DFT results

Crystal  Space group  System  Method  Result  observed
GdAgS₂  R3̄m, no. 166  -  r²SCAN  elastic constant C44 5.69 GPa; largest spin moment on one atom 6.755 μB; Poisson's ratio (Hill average) 0.396; longitudinal speed of sound in a polycrystal 3.794 km/s; transverse speed of sound in a polycrystal 1.575 km/s; elastic Debye temperature 190.2 K  -
AlVNb2O8  Cm  spins alternating (010) planes  TM  magnetic moment 0.0 μB per atom  -
Cu₂CdSnSeTe₃  Cm, no. 8  -1% axial strain in the [100] direction  PBEsol  theoretical band gap 0.0 eV  -
CaOsF₆  R3̄m, no. 166  -  SCAN+rVV10  largest spin moment on one atom 1.609 μB  -
VIrCoGe  P4mm  -  HSE06  density of states within about 0.2 eV of the Fermi level 0.612 states/eV per atom; mean Fermi velocity 3.178 10⁵ m/s  -
ordered Ge₀.₂₅Si₀.₇₅  Pmmn, no. 59  -  HSE03  theoretical smallest direct gap 1.128 eV  -
monoclinic L-histidine (C₆H₉N₃O₂)  -  -  rVV10  bulk modulus 19 GPa  bulk modulus 11.6 GPa (single crystal, 298 K, high-pressure single-crystal X-ray diffraction)
Al2SnGeSb2Te8  Pm  -  r2SCAN+rVV10  mean distance from the Al site to its 6 nearest neighbours 2.936 Å  -
LiTiRhGe  F-43m  on the lattice of LiHfRhGe  PET-OMAD-S (machine-learned potential)  bulk modulus 100 GPa  -
Li2BaSiO4  I-42m  +2% biaxial strain in the (100) plane  PBEsol  volume 12 Å³ per atom  unstrained Li2BaSiO4 (P63cm): volume 12.55 Å³/atom (298 K, diffraction)
Sr2Ir  Fm-3m  -  LDA  volume 29 Å³ per atom  -
Mn2Fe3Al4  P-3m1  at 4 GPa  LDA  magnetic moment 0.6 μB per atom  -